Calculated properties

Compound; Space group; Case; Functional; Remark; Calculated energy band gap [eV]; measured
BaNi3; R-3m, rhombohedral; ε = +2% along [0001], all other strain components zero; r2SCAN; -; 0.0; -
O-form O5P2; -; -; GW (G₀W₀@r2SCAN); -; 9.2; O5P2 (amorphous): optical gap = 8.6 eV (UV absorption edge)
Heusler ScPd2Sn; Fm-3m; +2% uniaxial strain along [001]; r2SCAN; -; 0.0; unstrained ScPd2Sn (Fm-3m): band gap = 0 eV (a metal, no gap)
LiNOSn; R3m, rhombohedral; at the lattice parameters of LiGeNO; B1WC; -; 2.8; -
AlAsIn2P2; I-4m2, tetragonal; biaxial ε_∥ = +0.8%, (001) plane; HSE06; -; 1.7; -
Cd3S2Te; R3m, rhombohedral; -; vdW-DF3-opt1; -; 0.0; -
Ag2GeHgSe3Te; Cm, monoclinic; pressure: 2 GPa; LDA; -; 0.0; -
B5N2As3; R3m; -; HSE06; doubtful; 0.4; -
Ba2BiIn6Sb; Amm2, orthorhombic; -; HSE06; -; 0.0; -
AgCuRb2Se4Zn2; C2/m, monoclinic; -; SCAN+rVV10; -; 2.0; -
ordered Cd0.5Zn0.5CuO2; P-42m, tetragonal; -; PBEsol; -; 0.0; -
ordered AlP0.5Sb0.5; Cm, monoclinic; -; GW (G₀W₀@HSE06); -; 1.7; -
AgGaMn2Se4; I-42m, tetragonal; at the lattice parameters of AgCd2GaSe4; HSE06; -; 1.4; -
MgZnO2; P63mc; at 3 GPa; vdW-DF-C09; -; 1.8; Mg0.5Zn0.5O (alloy): band gap = 4.5 eV (film, metastable solid solution)
GaPt2Sc; I-4m2, tetragonal; -; HSE06; -; 0.0; -
α-CoNaO2; -; biaxial ε_∥ = -2%, (0001) plane; LDA; -; 0.9; -
Br3CaK; R-3, rhombohedral; -; HSE06; -; 5.9; -
Mg5SSeTe3; R3m; +1.6% uniaxial strain along [0001], other dimensions held; LDA; -; 1.3; -
Ga2SeY2; C2/m, monoclinic; -; HSE06; -; 0.0; -
ordered MgSnSe1.5Te0.5; Cm, monoclinic; biaxial ε_∥ = -3%, (100) plane; PBEsol; -; 0.2; -
AsHfP; P4/nmm, tetragonal; -; LDA; -; 0.0; -
beta-N4Si3; P6_3/m, hexagonal; -; DD-RSH-CAM; -; 7.0; N4Si3 (amorphous): band gap = 5.0 eV (298 K)
Al4AsN3; R-3m, rhombohedral; -; LDA; -; 0.0; -
Cl4SW; P-1, triclinic; pressure: 0.5 GPa; r2SCAN; -; 2.0; -